Crystal & Symmetry & System & Theory & Remark & Result & observed \\
\hline
cubic TlYbBr$_{3}$ & Pm$\bar{3}$m & - & MACE-MPA-0 (machine-learned potential) & - & lowest zone-center optical phonon frequency (negative if imaginary) -41.26 cm^-1 & - \\
tetragonal CdZnHfSe$_{4}$ & I$\bar{4}$ & - & TASK & - & calculated lowest direct bandgap 2.984 eV & - \\
monoclinic C$_{12}$H$_{6}$N$_{2}$O$_{2}$S$_{2}$ & P2$_{1}$/c & P = 4 GPa & r2SCAN+D3(BJ) & - & unit cell dimension a 7.563 angstrom; b 4.485 angstrom; c 15.16 angstrom; D$_{calc}$ 1.980 g cm⁻³; average nearest-neighbor distance 1.222 angstrom; shortest H–X distance (X in the first shell) 1.029 angstrom & C12H6N2O2S2 (P21/c): a = 8.236 Å (single crystal, 171 K, single-crystal X-ray diffraction, on the paper's own axes) \\
tetragonal MnN & I4/mmm & (100) in-plane biaxial strain of -2% & DFT (PBEsol) & - & density of states within about 0.4 eV of the Fermi energy 0.592 states/eV per atom; largest on-site spin moment 2.630 μB; strain energy 10.57 meV atom⁻¹; mean biaxial stress (tension positive) -10.11 GPa & unstrained MnN (theta-MnN, tetragonally distorted NaCl type, I4/mmm): ordered moment 3.3 μB (for Mn, 300 K, neutron powder diffraction) \\
hexagonal Mg$_{3}$Zn$_{4}$Si$_{2}$ & P$\bar{6}$2m & - & r2SCAN meta-GGA & - & incompressibility 75 GPa & - \\
Mg2Cd2S2SeTe & Amm2 & - & DFT-LDA & doubtful: it includes the strain energy of another functional's geometry & E$_{form}$ -0.88 eV atom⁻¹ & - \\
Os3O6Br5Cl & Fmm2 & +1% uniaxial strain along [100] & rev-vdW-DF2 & - & V/N 20.7 Å3/atom & - \\
monoclinic NbNi$_{5}$ & C2/m & - & r2SCAN+rVV10 & - & density of states within about 0.2 eV of the Fermi energy 0.802 states/eV per atom & - \\
trigonal Rb$_{3}$ErV$_{2}$O$_{8}$ & P$\bar{3}$m1 & lattice parameters set to K$_{3}$ErV$_{2}$O$_{8}$ values & r2SCAN meta-GGA & - & largest on-site spin moment 2.927 μB & - \\
monoclinic V$_{4}$CoSe$_{8}$ & C2/m & lattice parameters set to Ti$_{4}$CoSe$_{8}$ values & DFT (PBEsol) & - & density of states within about 0.4 eV of the Fermi energy 0.834 states/eV per atom; spin polarization ratio near the Fermi energy 13.29 %; largest on-site spin moment 0.697 μB & - \\
trigonal Sr$_{3}$Cu$_{2}$Zn$_{2}$As$_{4}$ & P$\bar{3}$m1 & - & SevenNet-l3i5 (machine-learned potential) & - & E$_{form}$ -0.75 eV atom⁻¹ & - \\
perovskite KZnF$_{3}$ & Pm$\bar{3}$m & - & DFT (PBEsol) & - & total (electronic + ionic) dielectric constant 9.6 & static permittivity 8.6 (single crystal, infrared reflectivity at room temperature) \\